Computed values

We ran GFN1-xTB (tight binding) on Si3C2Ge (Cmc21) (at 16 GPa) and found that its density of states within about 0.4 eV of the Fermi energy is 0.195 states/eV per atom.
When rutile titania (uniaxial [110] strain of +4.5%) is calculated with MACE-MPA-0 (machine-learned potential), the energy relative to the unstrained structure is 21.97 meV atom⁻¹ and the uniaxial normal stress (compression negative) is 13.75 GPa.
We ran PET-OMat-S (machine-learned potential) on In3GaP4 (R3m) and found that its volume is 25.1 A^3/atom.
We ran PBE on rhombohedral lutetium nickel iron oxide (LuNiFeO<sub>4</sub>) (R3m, rhombohedral) and found that its length of lattice vector a is 3.419 Å, its unit-cell edge length c is 24.50 Å, its theoretical density is 7.102 g/cm^3, its avg. NN distance r<sub>NN</sub> is 1.966 Å, its minimum distance from Fe to its nearest neighbors is 1.875 Å and its maximum first-shell Fe–neighbour separation r<sub>max</sub> is 1.975 Å.
Experiment gives Mo (bc cubic, Im-3m) a density of 10.2 g/cm³ (293 K). We ran PBE on Mo (Fm-3m) and found that its theoretical density is 9.953 g/cm^3, its avg. NN distance r<sub>NN</sub> is 2.829 Å, its length of lattice vector a is 4.001 Å and its shortest Mo–X distance (X any atom) is 2.829 Å.
We ran PBE on hexagonal TlSr<sub>2</sub>AsI<sub>2</sub> (P-6m2, hexagonal) (ε<sub>biax</sub> = +2.25% in the (0001) plane) and found that its energy relative to the unstrained structure is 5.404 meV atom⁻¹ and its average in-plane stress (tensile positive) is 1.005 GPa.
We ran LDA on orthorhombic tantalum chromium niobium carbide (Ta<sub>2</sub>Cr<sub>3</sub>NbC<sub>6</sub>) (Pmmm, orthorhombic) (+1.5% strain along the [010] axis, no transverse cell relaxation) and found that its density of states within about 0.4 eV of the Fermi energy is 0.688 states/eV per atom, its near-E<sub>F</sub> spin polarization is 35.33 % and its highest spin moment of any atom is 1.654 μB.
We ran rigid-ion Morse (force field) on monoclinic SnGe<sub>2</sub>SiO<sub>8</sub> (C2/m, monoclinic) and found that its lowest zone-center optical phonon frequency (negative if imaginary) is 144.2 cm^-1.
We ran PBEsol on trigonal tin zinc oxide (SnZnO<sub>2</sub>) (P3m1, trigonal) and found that its lowest zone-center optical phonon frequency (negative if imaginary) is -30.46 cm^-1.
We ran MACE-MPA-0 (machine-learned potential) on rhombohedral HgBa<sub>2</sub>B<sub>2</sub>O<sub>6</sub> (R-3m, rhombohedral) (at p = 7.5 GPa) and found that its volume is 13.5 A^3/atom.
We ran vdW-DF2 on monoclinic cobalt chromium germanide (CoCrGe<sub>2</sub>) (P2<sub>1</sub>, monoclinic) (uniaxial [001] strain of -1%) and found that its net magnetization is 0.24 μB per atom.
When ScNbNi2 (Pm) (+2.4% uniaxial strain along [100]) is calculated with r²SCAN+rVV10, the density of states within about 0.2 eV of the Fermi energy is 0.670 states/eV per atom and the mean Fermi velocity ⟨v<sub>F</sub>⟩ is 2.203 10⁵ m/s.
We ran PBEsol on tetragonal Li<sub>2</sub>ClF (P4/mmm, tetragonal) (uniaxial [100] strain of +1.5%) and found that its calculated band gap is 6.38 eV.
We ran PBE+SOC on SnGe (R-3m) (+2.25% uniaxial strain along [11-20], other dimensions held) and found that its density of states within about 0.2 eV of the Fermi energy is 0.051 states/eV per atom.
We ran SevenNet-0 (machine-learned potential) on trigonal B<sub>2</sub>AsSb (P3m1, trigonal) and found that its enthalpy of formation is 0.18 eV/atom.
When a sheet of WSSe (-0.8% biaxial strain in its plane) is calculated with PET-MAD-S 1.6 (machine-learned potential), the energy relative to the unstrained structure is 2.026 meV atom⁻¹ and the average in-plane stress (tensile positive) is -1.334 N/m.
When rhombohedral iridium nickel silicide (IrNi<sub>3</sub>Si<sub>4</sub>) (R3, rhombohedral) is calculated with PBEsol, the density of states within about 0.2 eV of the Fermi energy is 0.286 states/eV per atom.
We ran PBE on cubic Ag-Bi compound Ag<sub>3</sub>Bi (Pm-3m, cubic) (remark: doubtful) and found that its mean Fermi velocity ⟨v<sub>F</sub>⟩ is 10.66 10⁵ m/s.
When Hf3WO8 (Pmmm) is calculated with HSE03, the calculated band gap is 0.00 eV.
When Hf2ZrS3Se3 (P3m1) (-1.5% biaxial strain in the (0001) plane) is calculated with r²SCAN+D3(BJ) (remark: doubtful: the gap is so narrow that the bands may be inverted), the conduction-band effective mass is 0.43 m0.
We ran PBEsol on monoclinic SnSi<sub>3</sub>CGe<sub>3</sub> (Cm, monoclinic) and found that its length of lattice vector a is 12.56 Å, its b lattice parameter is 3.841 Å, its unit-cell edge length c is 6.626 Å, its theoretical density is 4.565 g/cm^3, its avg. NN distance r<sub>NN</sub> is 2.186 Å and its conventional unit cell angle β is 99.76 degrees.
As measured, AlSb (F-43m) has a volume of 28.86 Å³/atom (diffraction). When wurtzite aluminum antimonide is calculated with SevenNet-0 (machine-learned potential), the volume is 30.3 A^3/atom.
We ran r²SCAN on tetragonal barium lead tin oxide (Ba<sub>2</sub>PbSnO<sub>6</sub>) (P4/mmm, tetragonal) (uniaxial [110] strain of -0.5%) and found that its calculated band gap is 0.00 eV.
When BaSrTi2O6 (P4mm) (-1.2% uniaxial strain along [100]) is calculated with PET-OMAD-S (machine-learned potential), the energy relative to the unstrained structure is 1.379 meV atom⁻¹ and the uniaxial normal stress (compression negative) is -2.970 GPa.
We ran HSE06@PBE on cubic barium aluminum tantalate (Fm-3m, cubic) (R-3 starting geometry) and found that its calculated smallest direct gap is 5.479 eV.
When Yb (Im-3m) is calculated with LDA, the density of states within about 0.2 eV of the Fermi energy is 0.661 states/eV per atom and the mean Fermi velocity ⟨v<sub>F</sub>⟩ is 4.189 10⁵ m/s.
When monoclinic GeSi<sub>3</sub>O<sub>8</sub> (C2/m, monoclinic) is calculated with rSCAN, the conduction-band effective mass is 0.47 m0.
We ran PBE on cubic Fe-Co compound Fe<sub>7</sub>Co (Im-3m, cubic) and found that its net magnetization is 2.18 μB per atom.
We ran r²SCAN+D3(BJ)-ATM on chalcopyrite copper gallium telluride (I-42d, tetragonal) and found that its volume is 27.0 A^3/atom.
When MnFeNi2 (P4/mmm) (-2% biaxial strain in the (001) plane) is calculated with r²SCAN, the net magnetization is 0.00 μB per atom.
When MnFePdNi9 (Amm2) is calculated with PET-OMat-S (machine-learned potential), the enthalpy of formation is -0.06 eV/atom.
We ran mBJ on Sr3MgPtO6 (R-3c) (remark: doubtful: the differences between the cells may be largely numerical noise or rounding) and found that its m<sub>h</sub>* (harmonic average over directions) is 2.268 m0.